First-principles data

PET-OMat-S (machine-learned potential) run on Ga2Te2ClBr (P-1), P-1 atomic arrangement with 50% mixed pairs (remark: doubtful: it includes the strain energy of another functional's geometry) finished: energy of formation = -0.70 eV per atom
LDA run on HfPdNi2Si4 (Pm), -1.2% uniaxial strain along [001] finished: density of states within about 0.2 eV of the Fermi level = 0.416 states/eV per atom
HSE06 run on YBO2Se (Cmc21), +1.2% axial strain in the [010] direction finished: computed band gap = 3.38 eV [lab value: unstrained YBO2Se (Cmc21): band gap = 3.45 eV (optical)]
r2SCAN+D3(BJ) run on HBr phase III, -2.4% equibiaxial strain in (001) (remark: doubtful) finished: volume = 21.3 Å³ per atom [lab value: unstrained HBr (Cmc21): volume = 23.36 Å³/atom (diffraction)]
HSE06 run on Tl2LiMnH6 (P-3m1), on the lattice of Cs2LiMnH6 (remark: doubtful) finished: computed band gap = 1.20 eV
PET-OMat-S (machine-learned potential) run on InB3P3As (Cm), -0.5% biaxial strain in the (001) plane finished: volume = 15.5 Å³ per atom
r2SCAN run on Ir5CoAl4 (P4/mmm) (remark: doubtful: the cell isn't fully relaxed) finished: net moment = 0.29 μB per atom
HSE06 run on BeCd2SSe2 (Cm) finished: computed band gap = 2.25 eV
PET-OMat-S (machine-learned potential) run on LiSmAu2P2 (P-3m1) finished: elastic constant C44 = 6.92 GPa, Poisson's ratio (Hill average) = 0.357
HSE06 run on CsCdSb (P63mc) finished: computed smallest direct gap = 0.374 eV
HSE06 run on Si3C4 (C2/m) finished: shortest distance from C to its first shell of neighbours = 1.562 Å, longest distance from C to its first shell of neighbours = 1.921 Å
HSE06 run on Mg2SiGeP2As2 (C2), C2 order with 50% unlike pairs finished: computed band gap = 1.98 eV
HSE06 run on 27H-SiC finished: lattice constant a = 3.073 Å, lattice constant c = 67.86 Å, density = 3.239 g/cm³, mean distance to the nearest neighbour = 1.882 Å, shortest distance from C to its first shell of neighbours = 1.881 Å, longest distance from C to its first shell of neighbours = 1.890 Å [lab value: a = 3.079, c = 67.996 Å (27H); SiC (phase not stated): density = 3200 kg/m³ (filament)]
PBEsol run on Ag3Pd3InSb (Imm2), -1.2% biaxial strain in the (010) plane finished: density of states within about 0.2 eV of the Fermi level = 0.388 states/eV per atom, energy relative to the unstrained cell = 3.256 meV/atom, mean in-plane stress, positive in tension = -2.592 GPa
AM05 run on Co2PdNi9 (P4/mmm) (remark: doubtful: it includes the strain energy of another functional's geometry) finished: energy of formation = 0.02 eV per atom
OFR2 run on LaCu3As2 (P-3m1), with the lattice vectors of LaCu3P2 finished: density of states within about 0.2 eV of the Fermi level = 0.090 states/eV per atom